DFT results

At the r²SCAN level, La2CuAl7 (#99) shows a cell volume per atom of 20.3 A^3/atom.

According to r2SCAN+U, Cs2MnP2O7 (Pnma) has a cell volume per atom of 18.2 A^3/atom.

According to r²SCAN, V2Mo2Al3 (#166) has a cell volume per atom of 14.4 A^3/atom.

At the r²SCAN level, YP3O9 (#20) shows a cell volume per atom of 12.7 A^3/atom. In experiments on YP3O9 (P21/m), the volume is 14.33 Å³/atom (diffraction).

According to r2SCAN+U, LiMnGeO4 (#74) has a cell volume per atom of 10.1 A^3/atom.

At the r²SCAN level, Ba4Ag3Ga (#25) shows a cell volume per atom of 36.2 A^3/atom.

At the r2SCAN+rVV10 level, C17H16O2 (#2) shows a cell volume per atom of 8.8 A^3/atom.

At the r2SCAN+rVV10 level, NaLa2AgSe4 (#10) shows a cell volume per atom of 26.7 A^3/atom.